compound, space group, system, theory, result, lab value
InVO4-I, -, -, DFT (r2SCAN), lattice constant a 10.31 Å; lattice constant b 9.429 Å; lattice constant c 7.058 Å; β of the conventional cell 104.8 °, "a = 10.271, b = 9.403, c = 7.038 Å (powder X-ray diffraction, on the paper's own axes)"
SnW2MoS8 (tin tungsten molybdenum sulfide), P-6m2, "Re dopant on a Mo site (Re_Mo), substituted fraction x = 1/4", r2SCAN+D3(BJ), lattice constant a 3.274 Å; lattice constant c 24.60 Å; mean distance from the doped site to its 6 nearest neighbours 2.394 Å; change in volume per atom 0.093 %, -
SrCu2O2, I41/amd, "Zn substituting for Cu, 1 in 12", DFT (r2SCAN), lattice constant a 5.473 Å; lattice constant c 9.803 Å; mean distance from the doped site to its 2 nearest neighbours 1.962 Å; change in volume per atom 0.591 %, -
LiGaPb2O6, P-31m, "V substituting for Pb, 1 in 6", DFT (PBEsol), lattice constant a 5.345 Å; lattice constant c 4.764 Å; mean distance from the doped site to its 6 nearest neighbours 1.986 Å; change in volume per atom -0.539 %, -
ordered Cd0.5Hg0.5S0.25Te0.75, Pmm2, -, DFT (r2SCAN), lattice constant a 4.544 Å; lattice constant b 4.547 Å; lattice constant c 12.68 Å, -
SrMg5Y4 intermetallic, P4/mmm, "Lu dopant on an Y site (Lu_Y) (next to 8 Mg and 6 Y), substituted fraction x = 1/16", DFT (r2SCAN), lattice constant a 3.864 Å; lattice constant c 19.59 Å; mean distance from the doped site to its 14 nearest neighbours 3.507 Å; change in volume per atom -0.396 %, -
Ba3Cr2O8, R-3m, "W substituting for Cr, 1 in 4", DFT (PBEsol), lattice constant a 5.763 Å; lattice constant c 21.24 Å; mean distance from the doped site to its 4 nearest neighbours 1.779 Å; change in volume per atom 2.926 %, -
Ga6P2AsSb3, P1, -, DFT (r2SCAN), lattice constant a 4.107 Å; lattice constant b 6.778 Å; lattice constant c 10.85 Å, -
La2IrAg intermetallic, R-3m, -, DFT (r2SCAN), lattice constant a 4.250 Å; lattice constant c 22.21 Å; density 8.285 g/cm³; mean distance to the nearest neighbour 2.989 Å; shortest distance between two atoms 2.893 Å, -
scheelite-type ScVO4, I41/a, "Ni substituting for V, 1 in 4", DFT (r2SCAN), lattice constant a 4.861 Å; lattice constant c 10.60 Å; mean distance from the doped site to its 4 nearest neighbours 1.764 Å; change in volume per atom 0.175 %, -
LiCa3SbO6, R-3c, "Ge dopant on a Sb site (Ge_Sb), substituted fraction x = 1/4", DFT (r2SCAN), lattice constant a 9.319 Å; lattice constant c 10.77 Å; mean distance from the doped site to its 6 nearest neighbours 1.900 Å; change in volume per atom -1.937 %, -
CaHfIr intermetallic, P4/nmm, "Nb dopant on a Hf site (Nb_Hf), substituted fraction x = 1/8", DFT (r2SCAN), lattice constant a 4.508 Å; lattice constant c 7.171 Å; mean distance from the doped site to its 4 nearest neighbours 2.573 Å; change in volume per atom -0.520 %, -
B4PAs2Sb, Pmm2, -, DFT (r2SCAN), lattice constant a 3.415 Å; lattice constant b 3.418 Å; lattice constant c 9.716 Å, -
Sc2NiAl8, P4/mmm, -, DFT (r2SCAN), lattice constant a 4.112 Å; lattice constant c 10.69 Å, -
SrMgSn intermetallic, Pnma, -, DFT (r2SCAN), lattice constant a 8.211 Å; lattice constant b 4.884 Å; lattice constant c 8.848 Å; density 4.317 g/cm³; mean distance to the nearest neighbour 3.109 Å; mean distance from Sn to its 9 nearest neighbours 3.268 Å, "a = 8.18, b = 4.92, c = 8.75 Å (diffraction, on the paper's own axes)"
Y3Fe4Ga4 intermetallic, I-43m, -, DFT (PBEsol), lattice constant a 7.251 Å; density 6.698 g/cm³; mean distance to the nearest neighbour 2.501 Å; shortest distance between two atoms 2.316 Å, -
chalcopyrite CuAlS2, -, "Sn dopant on a Cu site (Sn_Cu), substituted fraction x = 1/10", DFT (r2SCAN), lattice constant a 5.410 Å; lattice constant c 10.38 Å; mean distance from the doped site to its 4 nearest neighbours 2.770 Å; change in volume per atom 3.454 %, -
Cu2CdGeTe4, I-42m, "Au substituting for Cu, 25% Au", DFT (r2SCAN), lattice constant a 6.235 Å; lattice constant c 12.09 Å; mean distance from the doped site to its 4 nearest neighbours 2.714 Å; change in volume per atom 2.529 %, -
ordered TiPtGe0.6Si0.4, Cm, "Ga dopant on a Si site (Ga_Si) (site 2 of 2), substituted fraction x = 1/6", DFT (r2SCAN), lattice constant a 7.252 Å; lattice constant b 4.190 Å; lattice constant c 17.27 Å; mean distance from the doped site to its 4 nearest neighbours 2.609 Å; change in volume per atom 0.397 %, -
NbZn intermetallic, P4/nmm, -, DFT (r2SCAN), lattice constant a 3.424 Å; lattice constant c 5.688 Å; density 7.882 g/cm³; mean distance to the nearest neighbour 2.761 Å; mean distance from Nb to its 10 nearest neighbours 2.811 Å, -
Mg4ZrAg5, P4/mmm, -, DFT (r2SCAN), lattice constant a 3.217 Å; lattice constant c 17.76 Å; density 6.575 g/cm³; mean distance to the nearest neighbour 2.867 Å; shortest distance between two atoms 2.846 Å, -
Co3NiAs3S5, R3, -, DFT (r2SCAN), lattice constant a 7.853 Å; lattice constant c 9.692 Å, -
half-Heusler ZrNiBi, -, "Pt dopant on a Ni site (Pt_Ni), substituted fraction x = 1/8", DFT (r2SCAN), lattice constant a 6.282 Å; mean distance from the doped site to its 8 nearest neighbours 2.806 Å; change in volume per atom 2.056 %, -
ε-Fe5Al8, -, "Zn dopant on a Fe site (Zn_Fe) (13-fold site), substituted fraction x = 1/10", DFT (r2SCAN), lattice constant a 8.813 Å; mean distance from the doped site to its 13 nearest neighbours 2.756 Å; change in volume per atom 1.290 %, -
In2AlAs3 (indium aluminum arsenide), P1, "Ge dopant on an In site (Ge_In) (site 1 of 4), substituted fraction x = 1/12", DFT (r2SCAN), lattice constant a 4.199 Å; lattice constant b 8.431 Å; lattice constant c 9.426 Å; mean distance from the doped site to its 4 nearest neighbours 2.530 Å; change in volume per atom -0.410 %, -
SiN2, Pa-3, "Ga dopant on a N site (Ga_N), substituted fraction x = 1/32", DFT (r2SCAN), lattice constant a 4.503 Å; mean distance from the doped site to its nearest neighbour 1.788 Å; change in volume per atom 4.322 %, -
ordered In0.25Ga0.75P0.25As0.75, R3m, -, hybrid DFT (HSE06), lattice constant a 4.051 Å; lattice constant c 39.89 Å; density 5.093 g/cm³; mean distance to the nearest neighbour 2.466 Å; shortest distance between two atoms 2.447 Å, -
CaSiO3-walstromite, -, "Ta dopant on a Ca site (Ta_Ca) (site 2 of 3), substituted fraction x = 1/6", DFT (r2SCAN), lattice constant a 6.686 Å; lattice constant b 6.769 Å; lattice constant c 9.486 Å; change in volume per atom -0.160 %, -
Li9NS3, Pm-3m, -, DFT (r2SCAN), lattice constant a 5.483 Å, a = 5.515 Å
CaNi4Au8 intermetallic, C2/m, -, DFT (r2SCAN), lattice constant a 10.39 Å; lattice constant b 8.996 Å; lattice constant c 5.220 Å, -
ZrSnTeS3, -, 2D slab, DFT (r2SCAN), lattice constant a 3.680 Å; lattice constant b 6.702 Å; height between the outermost atoms 3.399 Å, -
akimotoite (MgSiO3), R-3, "Pt substituting for Mg, 1 in 8", DFT (r2SCAN), lattice constant a 4.747 Å; lattice constant c 13.81 Å; mean distance from the doped site to its 6 nearest neighbours 2.201 Å; change in volume per atom 2.526 %, -